Ag1 F5 Mg2 (Cmcm), +2% biaxial strain parallel to (001) by DFT-PBEsol → V/N 12.8 Å³/atom
Mo1 S2 Se2 V1 (P6̄m2) by HSE06+D3(BJ) → net spin moment 0.17 μ_B/atom
ordered NiSe₁.₅S₀.₅ (C2/m), C2/m ordering, 33% unlike pairs by r²SCAN+D3(BJ) → average DOS within approximately ±0.4 eV of the Fermi level 0.448 states/eV per atom, E_rel (reference: C2/m ordering, 42% unlike pairs) 1.011 meV atom⁻¹
Cu1 Hg2 In1 S4 (Cm), biaxially strained by -3.6% in the (100) plane, cell otherwise fixed by hybrid DFT (HSE06) → theoretical minimum vertical band gap 0.784 eV
CoPt2Al2 (Imm2) by PET-OMat-S (machine-learned potential) → incompressibility 170 GPa
Ge1 H8 (I4̄m2), at a pressure of 1 GPa by G0W0+BSE → E_b (lowest direct exciton) 1.510 eV, energy of the lowest optically active exciton 9.012 eV, index of refraction at 589 nm (excitons included) 1.568
Al1 Ga1 O1 Sc6 (P4/nmm) by hybrid DFT (HSE06) (remark: doubtful: it includes the strain energy of another functional's geometry) → ΔE relative to the F4̄3m configuration 0.287 meV atom⁻¹
Al3 As1 Ga5 Sb7 (Pmm2) by PET-OMAD-S (machine-learned potential) → E_form -0.14 eV/atom
Co1 O6 Pd1 Sr1 (P3̄1m), +1% [0001] uniaxial strain by DFT (r2SCAN) (remark: doubtful: a missing or small moment may come from starting with too little spin, or none) → net spin moment 0.23 μ_B/atom
GdVO4 (I41/amd) by DFT (r2SCAN) → net spin moment 1.17 μ_B/atom
Ba1 Mn2 Sn2 (I4/mmm) by DFT (r2SCAN) → net spin moment 0.00 μ_B/atom
Ge1 Hf1 Ni1 (P4/nmm) by DFT-PBEsol → E_form -0.76 eV/atom
Rb2PdPtO4 (Amm2), -2.4% biaxial strain in the (100) plane by DFT (LDA) → V/N 18.9 Å³/atom
Ge1 Mn2 V1 (P4/mmm) by LDA+SOC → average DOS within approximately ±0.2 eV of the Fermi level 0.889 states/eV per atom, largest atomic spin magnetic moment 0.506 μ_B, maximum absolute m_orb over all atomic sites 0.009 μ_B
C₁₈H₁₂N₂O₂ (C2), at a pressure of 2 GPa by HISS → theoretical band gap 3.79 eV
beryllium oxide (P4₂/mnm), +1% biaxial strain parallel to (001) by GW (G₀W₀@PBEsol) → theoretical minimum vertical band gap 9.807 eV; vs experiment: unstrained BeO (wurtzite, P63mc): band gap 10.6 eV
Au1 K3 Na2 O2 Te1 (P4̄m2) by hybrid DFT (HSE06) → electron effective mass m* 1.00 mₑ
Co2 Pt2 Rh1 (C2/m) by SCAN+rVV10 (remark: doubtful: it includes the strain energy of another functional's geometry) → E_form -0.14 eV/atom
Mo4 Pd3 Pt1 (Fmm2) by DFT (r2SCAN) → V/N 15.1 Å³/atom
double perovskite barium magnesium tungstate by PET-OMAD-S+D3(BJ) (machine-learned potential) → Voigt–Reuss–Hill shear modulus 86.30 GPa, aggregate Young's modulus Y (VRH) 214.5 GPa, VRH Poisson's ratio 0.243, polycrystalline longitudinal sound velocity 5.841 km s⁻¹, aggregate shear-wave velocity V_S 3.404 km s⁻¹, θ_D from elastic constants 479.3 K
Co7 Pb1 (I4/mmm) by DFT (r2SCAN) (remark: doubtful) → incompressibility 155 GPa
Cu7 Ni5 (P3m1) by DFT-PBEsol → unit-cell edge length a 2.483 angstrom, cell parameter along the c axis 24.50 angstrom, density 9.368 g/cm3, mean distance to the closest neighbouring atom 2.468 angstrom, shortest Ni–X distance (X in the first shell) 2.437 angstrom, maximum distance from Ni to its first-shell neighbors 2.497 angstrom
rock-salt LiCl (Fm-3m) by DFT-PBEsol → unit-cell edge length a 5.061 angstrom, density 2.172 g/cm3, mean distance to the closest neighbouring atom 2.530 angstrom, shortest Li nearest-neighbor distance 2.530 angstrom; vs experiment: a = 5.13 Å (cF8), density 2.07 g/cm³ (rock-salt)
Bi3 S2 Se2 (C2/m) by SCAN+rVV10 → average DOS within approximately ±0.2 eV of the Fermi level 0.378 states/eV per atom